Computed values

- LaTa2Ge2 (I4/mmm, #139): PET-OMAD-S (machine-learned potential) cell volume per atom 20.2 Å³/atom
- BaAgAlF6 (P312, #149): DFT (PBEsol) cell volume per atom 16.2 Å³/atom
- AmBi (R-3m, #166): DFT (LDA) cell volume per atom 31.1 Å³/atom
- MgAuB4 (P6/mmm, #191): WC cell volume per atom 9.9 Å³/atom
- Mg2ZnHg3O6 (C2/m): DFT (PBEsol) cell volume per atom 13.3 Å³/atom
- Sr4InSi3 (Pmm2, #25): N12 cell volume per atom 28.1 Å³/atom
- BaZrP2 (R-3m, #166): rev-vdW-DF2 cell volume per atom 25.0 Å³/atom
- ordered BaZnSe1.5S0.5 (C2/m, #12): DFT (PBEsol) cell volume per atom 33.3 Å³/atom
- Hg3Zn2CdS3Se3 (Cm, #8): MACE-MPA-0 (machine-learned potential) cell volume per atom 26.3 Å³/atom
- ordered Mg0.5Zn0.5O (Cm, #8): PET-OMat-S (machine-learned potential) cell volume per atom 12.3 Å³/atom
- Pb4ZnS5 (I4, #79): DFT (PBEsol) cell volume per atom 24.0 Å³/atom
- IrRu7 (Fm-3m, #225): MACE-MPA-0 (machine-learned potential) cell volume per atom 14.1 Å³/atom
- Pt5CuP (P4/mmm, #123): PET-OMat-S (machine-learned potential) cell volume per atom 15.1 Å³/atom
- ZrSiS4 (I41/amd), at 2 GPa: DFT (PBEsol) cell volume per atom 20.3 Å³/atom
- La3Cu2Ge4 (C2/m, #12): DFT (PBEsol) cell volume per atom 21.7 Å³/atom
- Al3SiCP2N (Cm): DFT (r2SCAN) cell volume per atom 14.7 Å³/atom
- CdAs2 (I4122, #98), (100)-plane biaxial strain: -0.8%: PET-OMAD-S (machine-learned potential) cell volume per atom 24.7 Å³/atom
- HfMnCoSn (F-43m, #216): DFT (r2SCAN) cell volume per atom 14.9 Å³/atom
- Co7Fe (Imm2, #44): DFT (PBEsol) cell volume per atom 10.5 Å³/atom
- Ag2CdSiSTe3 (Cm): DFT (r2SCAN) cell volume per atom 28.9 Å³/atom
- MnAt2 (C2/m, #12): rVV10 cell volume per atom 36.3 Å³/atom
- SnC (P-4m2, #115): SCAN+rVV10 cell volume per atom 17.0 Å³/atom
- In5AlP5Sb (Pmm2, #25), +2% strain applied along the [100] axis: GFN1-xTB (tight binding) cell volume per atom 26.6 Å³/atom
- SrCd2Sb2 (P-3m1, #164): DFT (r2SCAN) cell volume per atom 30.8 Å³/atom [measured: volume = 30.04 Å³/atom (diffraction)]
- ErIrSi3 (I4mm, #107), -1.6% strain applied along the [001] axis: DFT (PBEsol) cell volume per atom 16.7 Å³/atom
- Na2ScTiO4 (P2/m, #10), (001)-plane biaxial strain: +2.4%: DFT (PBEsol) cell volume per atom 11.5 Å³/atom
- AuNiSn (P-62m, #189): DFT (PBEsol) cell volume per atom 16.5 Å³/atom
- CaAuGa6 (P4/mmm, #123), at p = 20 GPa: rVV10 cell volume per atom 16.7 Å³/atom
- Sr4CuAuBi2 (P4/mmm, #123): PBEsol+D3(BJ) cell volume per atom 28.5 Å³/atom
- PoSe2 (R-3m), +3% uniaxial strain along [1-100]: r2SCAN+rVV10 cell volume per atom 29.8 Å³/atom
- Co2WSi3 (P-4m2, #115): SOGGA cell volume per atom 13.2 Å³/atom
- Sr3Ta2O8 (R-3m, #166), +1% strain applied along the [1-100] axis: DFT (PBEsol) cell volume per atom 15.7 Å³/atom